{"formula": "In₃P₂Sb", "sg": "I-4m2", "xc": "WC", "remark": "without LO-TO splitting", "top optical phonon [cm⁻¹]": 302, "observed": "In3P2Sb (alloy, F-43m): highest zone-centre phonon = 295 cm⁻¹ (film, room-temperature Raman scattering)"}
{"formula": "OI-HfO₂", "case": "+0.8% (001) biaxial strain", "xc": "PBEsol", "lattice constant a [Å]": 5.176, "lattice constant b [Å]": 5.291, "lattice constant c [Å]": 10.01, "density [g/cm³]": 10.20, "mean distance to the nearest neighbour [Å]": 2.085, "shortest distance from O to its first shell of neighbours [Å]": 2.041, "observed": "HfO2 (Pbca): a = 5.06, b = 10.017, c = 5.228 Å (diffraction, on the paper's own axes); unstrained HfO2 (tetragonal, P42/nmc): density = 10 g/cm³"}
{"formula": "FeCoPdNi", "sg": "Pmmm", "case": "-3% uniaxial strain parallel to [010]", "xc": "PBEsol", "calculated band gap [eV]": 0.00}
{"formula": "BaO", "sg": "P4/nmm", "case": "in the unit cell of PbO", "xc": "PBE", "remark": "doubtful", "hole mass (harmonic mean over directions) [m_e]": 1.484}
{"formula": "Li₂NbBiO₆", "sg": "R3", "xc": "MACE-MPA-0 (machine-learned potential)", "volume [Å³ per atom]": 12.4}
{"formula": "tetragonal rutile VO₂", "xc": "revTPSS", "density of states within about 0.2 eV of the Fermi level [states/eV per atom]": 0.479, "spin polarisation near the Fermi level [%]": 99.82, "largest spin moment on one atom [μB]": 1.068}
{"formula": "BaHfCCl", "sg": "R3m", "xc": "PBE", "lattice constant a [Å]": 3.570, "lattice constant c [Å]": 22.71, "density [g/cm³]": 7.217, "mean distance to the nearest neighbour [Å]": 2.548}
{"formula": "BaPbSn2O6", "sg": "Amm2", "case": "+1.6% biaxial strain in the (001) plane, other dimensions held", "xc": "PBE", "energy relative to the unstrained cell [meV/atom]": 6.564, "mean in-plane stress, positive in tension [GPa]": 4.594}